Q: What does r2SCAN give for orthorhombic BiInO3 [Pnma, no. 62]?
A: The atomic volume is 14 Å³ per atom.
In experiments on BiInO3 (Pnma), the volume is 13.99 Å³/atom (diffraction).